Task: estimate the r2SCAN+rVV10 result for CdHfO3·H2O (space group #38).
Answer: net spin moment 0.0 μB/atom

Task: estimate the HSE06 hybrid DFT result for Ag3CuAl4Ge4S16 (space group #81).
Answer: net spin moment 0.0 μB/atom

Q: What does r2SCAN meta-GGA give for manganese bismuth telluride (Mn2BiTe) (space group #51)?
A: The net spin moment is 0.0 μB/atom.

Q: What does r2SCAN meta-GGA give for V3Ni10Cu5Pb2 intermetallic (space group #25) (remark: the magnetic order is undecided)?
A: The net spin moment is 0.0 μB/atom.

Q: What does r2SCAN meta-GGA give for manganese iron silicide (MnFe4Si3) (space group #229)?
A: The net spin moment is 0.4 μB/atom.
As measured, MnFe4Si3 (alloy, P63/mcm) has a saturation moment per atom of 0.9523 μB (20 K, vibrating-sample magnetometry).

Task: estimate the r2SCAN meta-GGA result for LaMg2PN4 (space group P3121).
Answer: net spin moment 0.0 μB/atom

Task: estimate the r2SCAN meta-GGA result for Co2GeAs (space group #31).
Answer: net spin moment 0.0 μB/atom

Q: What does r2SCANh give for Y4N2Te3 (space group Pnnm)?
A: The net spin moment is 0.0 μB/atom.

Task: estimate the r2SCANh result for lutetium tungsten oxide (Lu2WO6) (space group #13).
Answer: net spin moment 0.0 μB/atom

Q: What does r2SCAN meta-GGA give for Mn3Cu (space group P4/nmm)?
A: The net spin moment is 0.0 μB/atom.

Task: estimate the r2SCAN+rVV10 result for MgIn4ON4 (space group #26).
Answer: net spin moment 0.0 μB/atom

Task: estimate the r2SCAN meta-GGA result for rhenium manganese carbide (Re4MnC3) (space group #187).
Answer: net spin moment 0.0 μB/atom

Task: estimate the HSE06 hybrid DFT result for CsRbInGaO4 (space group #82).
Answer: net spin moment 0.0 μB/atom

Task: estimate the HSE06 hybrid DFT result for barium calcium copper nitride (BaCa4Cu2N4) (space group #130).
Answer: net spin moment 0.0 μB/atom

Q: What does r2SCAN meta-GGA give for CuAg5 intermetallic (space group #189)?
A: The net spin moment is 0.0 μB/atom.

Q: What does r2SCAN0 give for strontium zirconium oxide (Sr2ZrO4) (space group #61)?
A: The net spin moment is 0.0 μB/atom.

Q: What does HSE06 hybrid DFT give for CsCuS4 (space group P212121)?
A: The net spin moment is 0.0 μB/atom.

Task: estimate the r2SCAN+U result for thallium vanadium fluoride (TlV15F48) (space group #2) (remark: the magnetic order is undecided).
Answer: net spin moment 0.5 μB/atom

Q: What does r2SCAN meta-GGA give for CaIr2O6 (space group P-31m) (remark: the magnetic order is undecided)?
A: The net spin moment is 0.0 μB/atom.

Task: estimate the r2SCAN meta-GGA result for manganese osmium silicide (Mn3Os4Si) (space group #229).
Answer: net spin moment 1.1 μB/atom

Q: What does r2SCAN+D4 give for Nb3Te2I6 (space group #156) (remark: the magnetic order is undecided)?
A: The net spin moment is 0.1 μB/atom.

Task: estimate the r2SCAN meta-GGA result for gadolinium zirconium molybdenum oxide (GdZr6MoO16) (space group #5) (remark: the magnetic order is undecided).
Answer: net spin moment 0.3 μB/atom

Q: What does DFT (PBEsol) give for PdIn7V7O28(SO4) (space group #1)?
A: The net spin moment is 0.0 μB/atom.

Q: What does r2SCAN meta-GGA give for polar orthorhombic HfO2 (space group #29)?
A: The net spin moment is 0.0 μB/atom.